PBEsol gives N1 Ti1 a V/N of 9.3 Å³/atom. As measured, it has a volume of 9.49 Å³/atom (diffraction).
r2SCAN+rVV10 predicts that Al1 O5 W1 [P2_1/c, monoclinic] has a V/N of 11.1 Å³/atom.
r2SCAN+rVV10 predicts that Cr1 Te4 V1 [Pnma, orthorhombic] has a V/N of 26.1 Å³/atom.
r2SCAN predicts that Sr2InAlO5 [Pnma] has a V/N of 14.2 Å³/atom.
r2SCAN+rVV10 gives wurtzite-derived Mg2SbN3 a V/N of 13.4 Å³/atom.
r2SCAN+rVV10 gives SbSe3 [P21] a V/N of 28.8 Å³/atom.
r2SCAN gives As4 Ba1 Ga2 La2 [P2_1/c, monoclinic] a V/N of 27.9 Å³/atom.
r2SCAN predicts that Zr3Co3GaSi2 [P-62m] has a V/N of 15.3 Å³/atom.
rev-vdW-DF2 gives Bi2 Sb2 Te3 [R-3m, rhombohedral] a V/N of 33.7 Å³/atom.
r2SCAN gives B8 Ba1 Li1 [P4mm, tetragonal] a V/N of 10.3 Å³/atom.
r2SCAN+rVV10 gives Se4 Zr1 [P2_1/m, monoclinic] a V/N of 26.2 Å³/atom.
r2SCAN+rVV10 predicts that Cr1 Mn2 S6 Sb1 [Cm, monoclinic] has a V/N of 19.9 Å³/atom.
r2SCANh predicts that trigonal Cs3Sb2Br9 [P-3m1, trigonal] has a V/N of 38.5 Å³/atom. When it is measured, the volume is 37.80 Å³/atom (diffraction).
r2SCAN predicts that Al3 Hf1 Si1 [Cmcm, orthorhombic] has a V/N of 16.6 Å³/atom.
r2SCAN predicts that BaTa3Zn5 [P-3m1] has a V/N of 21.2 Å³/atom.
r2SCAN+U gives MnO2 [Pbcn] a V/N of 9.1 Å³/atom. In experiments on MnO2 (P42/mnm), the volume is 9.25 Å³/atom (diffraction).